Calculated properties

| formula | symmetry | system | method | remark | result | expt. |
|---|---|---|---|---|---|---|
| Sn2GeSiO8 | Cmm2 | Nb substituting for Sn (site 2 of 2), 1 in 8 | DFT (PBEsol) | - | lattice constant a 6.393 Å; lattice constant b 6.417 Å; lattice constant c 6.029 Å; mean distance from the doped site to its 6 nearest neighbours 2.029 Å; change in volume per atom -0.089 % | - |
| tetragonal LaPd2Sb2 | P4/nmm | K_La, site fraction 1/6 | PET-MAD-S 1.6 (machine-learned potential) | - | substitution energy 2.0 eV | - |
| hexagonal GaO3Sc | P63/mmc | - | MACE-MPA-0 (machine-learned potential) | - | volume 11 Å³ per atom | - |
| (010)-oriented monoclinic GeO6Te2 surface | P21/c | d_slab = 13.8 Å | DFT (r2SCAN) | - | computed band gap 3.0 eV | - |
| (100)-oriented monoclinic ordered HgSe0.4Te0.6 surface | C2 | d_slab = 20.5 Å | DFT (PBE) | - | surface energy 0.2 J/m² | - |
| NiAg3In8 | P422 | - | DFT-LDA | doubtful: it includes the strain energy of another functional's geometry | energy of mixing from AgIn2 and NiIn2 in the I4/mcm structure 18.50 meV/atom | - |
| trigonal Pb2SeSnTe2 | P-3m1 | - | WC | - | computed smallest direct gap 0.402 eV | - |
| (010)-oriented monoclinic GeSiTi surface | C2/c | d_slab = 12.5 Å | MACE-MPA-0 (machine-learned potential) | - | surface energy 1.5 J/m² | - |
| (001)-oriented orthorhombic MgO5Zr2 surface | Cmcm | d_slab = 5.2 Å | DFT (PBE) | - | electron affinity 1.9 eV | - |
| wurtzite InP | P63mc | (10-10) surface, 14.4 Å film | DFT (r2SCAN) | - | electron affinity 4.0 eV | InP (cubic, F-43m): electron affinity = 4.4 eV |
| trigonal ordered AlSe0.25S0.75 | P3m1 | - | revPBE+D3(BJ) | - | computed widest gap near the Fermi level 1.316 eV; computed gap between filled and empty levels 1.316 eV | - |
| (11-20)-oriented trigonal CdNiSnZn surface | P3m1 | d_slab = 4.2 Å | DFT (PBE) | - | work function 4.1 eV | - |
| (010)-oriented ferroelectric orthorhombic hafnium(IV) oxide surface | - | d_slab = 10.0 Å | CHGNet 0.3.0+D3(BJ) (machine-learned potential) | - | surface energy 1.9 J/m² | - |
| PtNiAl2 | I4/mmm | (100) surface, 4.1 Å film | DFT (PBEsol) | - | work function 4.9 eV | - |
| monoclinic C3Ge2Si6Sn | Cm | - | DFT (PBE) | - | mean distance from Sn to its 3 nearest neighbours 2.316 Å; mean distance from Ge to its 3 nearest neighbours 2.124 Å | - |
| cubic gallium monoarsenide | - | - | PBE+D3 | - | longitudinal speed of sound in a polycrystal 4.976 km/s; transverse speed of sound in a polycrystal 2.914 km/s; elastic Debye temperature 334.3 K | longitudinal speed of sound = 5.09 km/s (298 K), transverse speed of sound = 3.35 km/s (single crystal, 300 K, piezoelectrically active shear mode), Debye temperature = 360 K (effective value at 300 K) |
| orthorhombic ordered MoS1.5Se0.5 | Pmn21 | neutral Vac_S (site 3 of 3), 24-atom host supercell, chemical potentials taken from the elemental phases | r²SCAN+rVV10 | doubtful: it includes the strain energy of another functional's geometry | formation energy 3.3 eV | - |
| (010)-oriented monoclinic ordered Sb2Se0.5Te2.5 surface | C2/m | d_slab = 8.5 Å | DFT (r2SCAN) | - | ionization potential 4.9 eV | - |
| MoWSe4 | P-3m1 | As substituting for Se (site 2 of 4), 1 in 24 | DFT-LDA | doubtful: it includes the strain energy of another functional's geometry | substitution energy 1.5 eV | - |
| SnGe3F8 | C2 | - | r²SCAN+rVV10 | - | mean electron effective mass 0.91 electron masses | - |
| cubic O6SbSr2V | Fm-3m | - | DFT (PBEsol) | - | formation energy -2.4 eV per atom | - |
| trigonal Ga5InN6 | P3m1 | - | DFT (PBE) | - | computed widest gap near the Fermi level 0.686 eV; computed gap between filled and empty levels 0.686 eV | - |
| In2AlSb3 | P3m1 | (11-20) surface, 9.1 Å film | DFT (PBEsol) | - | ionization potential 4.7 eV | - |
| tetragonal CGe2O2 | I-4m2 | N_O, ε_biaxial = -0.5%, strain plane (001) in the ordered-cell basis, doping level 1/10 | PBE+D3(BJ) | - | lattice constant a 3.115 Å; lattice constant c 12.57 Å; mean distance from the doped site to its 2 nearest neighbours 1.895 Å; change in volume per atom -0.319 % | - |
| tetragonal CuO4Sn3 | P4mm | Sb_Sn (site 3 of 3), site fraction 1/12 | rev-vdW-DF2 | - | lattice constant a 3.870 Å; mean distance from the doped site to its 4 nearest neighbours 2.117 Å; change in volume per atom 0.111 % | - |
| Pd5TlAs | P4/mmm | - | DFT (r2SCAN) | - | lattice constant a 4.037 Å; lattice constant c 7.116 Å | a = 4.001, c = 7.043 Å (powder XRD) |
| (010)-oriented orthorhombic AlInN6Sc4 surface | Pmmn | d_slab = 9.4 Å | PET-MAD-S 1.6 (machine-learned potential) | - | surface energy 2.8 J/m² | - |
| (11-20)-oriented trigonal Al2LiNaS4 surface | P3m1 | d_slab = 7.7 Å | DFT (PBE) | - | mean distance to the nearest neighbour 2.299 Å; distance between the film's outermost nuclei 7.183 Å; shortest distance between two atoms 2.111 Å | - |
| trigonal Hf2Se6Zr | P-31m | 2D form, 4 ML | r²SCAN+D3(BJ)-ATM | - | cleavage energy 0.3 J/m² | - |
| monoclinic GeS2Se2Sn | C2/m | 2D form, 2 ML | HSE06@PBE | - | computed smallest direct gap 0.984 eV | - |
| monoclinic S4SeSn3Te3Ti | Cm | - | DFT-LDA | - | volume 26 Å³ per atom | - |
| (110)-oriented chalcopyrite magnesium silicon nitride surface | - | d_slab = 9.8 Å | DFT (PBE) | - | ionization potential 5.4 eV | - |